Simulation summary

When rhombohedral ordered Ba0.75Sr0.25O (space group R3m, no. 160) is calculated with HSE06, the calculated band-gap energy is 3.54 eV.
We ran HSE06 on tetragonal CaO2 (space group I4_1/acd, no. 142) and found that its calculated band-gap energy is 5.10 eV.
When tetragonal ordered Mg0.25Hg0.75Te (space group I-42m, no. 121) is calculated with r²SCAN+rVV10, the calculated band-gap energy is 0.41 eV.
We ran DD-r²SCANH with spin-orbit coupling on trigonal Sc4In2O9 (space group P-3c1, no. 165) and found that its calculated band-gap energy is 6.38 eV.
When monoclinic SnSi2O6 (space group C2/c, no. 15) is calculated with G0W0 with spin-orbit coupling, the calculated band-gap energy is 6.70 eV.
We ran HSE06 on monoclinic Lu2CrTh3O12 (space group Cm, no. 8) and found that its calculated band-gap energy is 2.66 eV.
We ran r²SCAN+rVV10 on tetragonal BaSi2 (space group I4_1/amd, no. 141) and found that its calculated band-gap energy is 0.00 eV. Experiment gives BaSi2 (Pnma) a band gap of 1.24 eV (diffuse reflectance).
We ran r²SCAN on orthorhombic MgSnAsP (space group I2_12_12_1, no. 24) and found that its calculated band-gap energy is 1.37 eV.